Simulation summary

With MACE-MPA-0 (machine-learned potential), we obtain for LuYHg$_6$ (R$\bar{3}$m) a formation enthalpy of -0.28 eV/atom.
Calculations on InTlBi2 (P3m1) with SevenNet-l3i5 (machine-learned potential) yield a Hill-averaged shear modulus G$_H$ of 5.21 GPa, a Young's modulus (Voigt–Reuss–Hill average) of 14.67 GPa, a stiffness matrix element C11 of 32.96 GPa, a stiffness matrix element C12 of 23.09 GPa, a stiffness matrix element C13 of 21.63 GPa and a stiffness matrix element C33 of 36.23 GPa.
Calculations on w-BN (P6$_3$mc) ((0001) plane strained biaxially by +1.5%) with DFT (PBEsol) yield an ε$_{zz}$ (z normal to the (0001) plane) of -0.164 %.
Calculations on Mg$_3$ZnO$_4$ (Pm$\bar{3}$m) (-1.2% uniaxial deformation along [111]) with DFT (PBEsol) yield a static dielectric constant κ of 12.4.
Calculations on GeSiO$_4$ (Cc) with DFT (PBE) yield a computed band-gap energy of 4.33 eV.
Calculations on HfSSe (P3m1) (under 2 GPa pressure) with GW (G0W0 from PBE) yield a computed band-gap energy of 1.08 eV.
Calculations on Ti2Si3C3Sn2 (P3m1) with DFT (PBE) yield a DOS within ~0.2 eV of E$_F$ of 0.539 states/eV per atom, a spin polarization near the Fermi level of 14.49 % and a maximum spin magnetic moment on a single atom of 0.310 μB.
Calculations on NaBiTi$_2$O$_6$ (P4mm) with DFT (PBE) yield a computed direct band gap of 2.459 eV. As measured, NaBiTi2O6 (alloy, R3c) has a band gap of 3.26 eV (diffuse reflectance).
With DFT (r2SCAN), we obtain for B2 LuAu (Pm$\bar{3}$m) a DOS within ~0.2 eV of E$_F$ of 0.459 states/eV per atom and an average Fermi velocity of 7.843 10⁵ m/s.
With DFT (PBE), we obtain for YRe2SiC (Cmcm) a lattice parameter a of 3.953 Å, a cell parameter along the b axis of 10.93 Å, a cell parameter along the c axis of 7.277 Å, a crystal density of 10.60 g/cm3, an average nearest-neighbor distance of 2.211 Å and a shortest center-to-vertex distance in the Si coordination polyhedron of 2.478 Å.
With DFT (r2SCAN), we obtain for ScSn2BiO6 (Amm2) a DOS within ~0.2 eV of E$_F$ of 0.412 states/eV per atom.
Calculations on VN (P6$_3$/mmc) with DFT (PBE) yield a mean atomic volume of 8.7 Å³/atom. Experiment gives VN (Fm-3m) a volume of 8.77 Å³/atom (diffraction).
With DFT (LDA), we obtain for ScInAlN$_3$ (C2/m) a mean atomic volume of 10.6 Å³/atom.
Calculations on Pb$_2$AsVO$_6$ (P4/mmm) with DFT (PBEsol) yield a mean atomic volume of 11.8 Å³/atom.
With DFT (LDA), we obtain for BaAgAs (P6$_3$/mmc) ((10$\bar{1}$0) plane strained biaxially by +3%) a mean atomic volume of 27.1 Å³/atom. Experiment gives unstrained BaAgAs (P63/mmc) a volume of 27.32 Å³/atom (diffraction).
Calculations on a sheet of ZrS$_2$ (uniaxial Δa/a$_0$ = +0.75%, with a the shortest lattice vector) with WC yield an EA of 5.30 eV.
With DFT (r2SCAN), we obtain for Hg$_2$CrO$_4$ (I4/mmm) a net magnetization of 0.21 μ_B/atom.
Calculations on PbGe$_2$SnTe$_5$ (P3m1) (under 0.5 GPa pressure) with WC yield a computed band-gap energy of 0.00 eV.
With DFT (PBE), we obtain for ZrSnSe$_4$ (P2/m) (biaxially strained by +3% in the (100) plane, cell otherwise fixed) (remark: doubtful: the k-mesh, or the interpolation on it, may be too coarse) a DOS within ~0.2 eV of E$_F$ of 0.235 states/eV per atom.
Calculations on Bi2Te3 (R-3m) (+0.75% biaxial strain in the (0001) plane) with PBE+D3(BJ) yield a lattice parameter a of 4.417 Å, a cell parameter along the c axis of 29.88 Å, a crystal density of 7.900 g/cm3, an average nearest-neighbor distance of 3.109 Å, a shortest center-to-vertex distance in the Bi coordination polyhedron of 3.075 Å and a longest Bi–neighbour distance in the first coordination sphere of 3.244 Å. Experiment gives unstrained Bi2Te3 (R-3m) a = 4.394, c = 30.547 Å (powder XRD). Experiment gives unstrained Bi2Te3 (rhombohedral, R-3m) a density of 7.7 g/cm³ (293 K).
With revPBE, we obtain for Mg$_2$Mn$_3$AlSe$_8$ (R$\bar{3}$m) a DOS within ~0.4 eV of E$_F$ of 0.368 states/eV per atom, a spin polarization near the Fermi level of 66.76 % and a maximum spin magnetic moment on a single atom of 3.678 μB.
With PET-OMat-S (machine-learned potential), we obtain for SrAl$_2$HfO$_6$ (Imm2) ((100) plane strained biaxially by +1%) a mean atomic volume of 10.7 Å³/atom.
With DFT (PBEsol), we obtain for MnSnNP (P3m1) (-1% uniaxial deformation along [1$\bar{1}$00]) a DOS within ~0.2 eV of E$_F$ of 0.509 states/eV per atom, an average Fermi velocity of 3.078 10⁵ m/s, a spin polarization near the Fermi level of -25.03 %, a maximum spin magnetic moment on a single atom of 1.977 μB, an E(ε) − E(0) of 0.493 meV/atom and a uniaxial stress (tension positive) of -0.992 GPa.
With DFT (LDA), we obtain for CuAu-I ordered InGaAs2 (P-4m2) a bulk modulus B$_0$ of 65 GPa.
With PBE0@PBE, we obtain for BeZnO$_2$ (P3m1) (-1.5% uniaxial deformation along [1$\bar{1}$00]) a computed band-gap energy of 4.66 eV.
Calculations on BaSrTi$_2$O$_6$ (Fm$\bar{3}$m) with DFT (PBE) yield a conduction-band effective mass of 0.57 mₑ.
Calculations on MnTe (Fm$\bar{3}$m) (under 3 GPa pressure) with DFT (r2SCAN) yield a DOS within ~0.2 eV of E$_F$ of 0.346 states/eV per atom, an average Fermi velocity of 6.011 10⁵ m/s, a spin polarization near the Fermi level of 20.56 % and a maximum spin magnetic moment on a single atom of 4.434 μB. In the lab, MnTe (hexagonal NiAs type, P63/mmc) at ambient pressure shows an ordered moment of 4.8 μB (for Mn, neutron diffraction).
With DFT (PBEsol), we obtain for KLiTa$_2$O$_6$ (R3) (+2% uniaxial deformation along [0001]) a mean lateral strain ε$_{lat}$ of -0.348 %.
With DFT (LDA), we obtain for PbRu$_3$O$_8$ (Cmmm) ((001) plane strained biaxially by -1%) a DOS within ~0.4 eV of E$_F$ of 0.552 states/eV per atom, an E(ε) − E(0) of 2.386 meV/atom and a mean in-plane stress σ$_∥$ (positive = tensile) of -2.985 GPa.
Calculations on In$_4$AsP$_3$ (P$\bar{4}$3m) with WC (remark: doubtful: the gap is so narrow that the bands may be crossed or inverted) yield a computed band-gap energy of 0.05 eV.
With DFT (PBEsol), we obtain for Au$_4$InSn (C2) ((001) plane strained biaxially by +0.8%) a mean atomic volume of 19.4 Å³/atom.
With DFT (PBEsol), we obtain for CuInSSe (Cc) a formation enthalpy of -0.47 eV/atom.